DFT-r2SCAN run on La₄IrIn₃ (Pmm2) finished: average DOS within approximately ±0.2 eV of the Fermi level = 0.902 states/eV per atom
DFT-HSE06 run on Ni₇Ag (Fm3̄m), on the lattice of Pd7Ag finished: calculated E_gap = 0.00 eV
DFT-r2SCAN run on Lu₂Ti₂O₇ (lutetium titanate) (C2/m) finished: hole conductivity effective mass (directional harmonic mean) = 1.380 m_0
r²SCANh run on ScInS₂ (P6₃/mmc), -4.5% biaxial strain in the (0001) plane finished: E(ε) − E(0) = 35.48 meV/atom, average in-plane stress (tensile positive) = -6.026 GPa
PET-OMAD-S+D3(BJ) (machine-learned potential) run on InGa3Te3S (P3m1), +1% biaxial strain in the (0001) plane finished: softest optical mode frequency at q = 0 (negative if unstable) = 23.49 cm⁻¹
DFT-PBEsol run on CsAgS (P4/nmm) finished: cell volume per atom = 26.5 A^3/atom
rVV10 run on C6H4ClNO2 (P1) finished: calculated E_gap = 3.07 eV
DFT-PBEsol run on ZrCuAg₂ (I4/mmm) finished: Debye characteristic temperature from elastic data = 246.2 K
GAM run on YCoH₆ (R3̄m) finished: softest optical mode frequency at q = 0 (negative if unstable) = 23.80 cm⁻¹, ε∞ (isotropic average) = 8.623, long-wavelength index of refraction (isotropic average) = 2.937, birefringence Δn (ne − no) = 0.181
DFT-PBEsol run on Sr2PbO4 (Pbam) finished: enthalpy of formation = -2.14 eV/atom [lab value: formation enthalpy -1565 kJ/mol (powder, 298.15 K, isoperibol solution calorimetry in 6M HCl)]
PBEsol+D3(BJ) run on SrSn₃O₄ (P6̄2c) finished: effective mass of electrons = 0.68 m_0
DFT-r2SCAN run on AsTaO4 (I41/a) finished: enthalpy of formation = -1.98 eV/atom
DFT-PBEsol run on Ge₃TiO₈ (P2/m) finished: VRH shear modulus G = 127.0 GPa, Hill-averaged Young's modulus = 321.3 GPa, ν (Hill average) = 0.265, polycrystalline longitudinal elastic wave velocity vl = 8.399 km s⁻¹, S-wave velocity of the polycrystalline material = 4.748 km s⁻¹
OFR2 run on Pt₃In₂Cu (P3̄m1), on the lattice of Pt3Ag2Cu finished: average DOS within approximately ±0.2 eV of the Fermi level = 0.542 states/eV per atom
DFT-HSE06 run on Y3ZnAlIn (I4/mmm) finished: calculated E_gap = 0.00 eV
revTPSS run on SnPbHf₂O₆ (R3m) (remark: doubtful: it includes the strain energy of another functional's geometry) finished: ΔH_mix relative to PbHfO₃ (R3c) and SnHfO₃ (R3c) = 3.501 meV/atom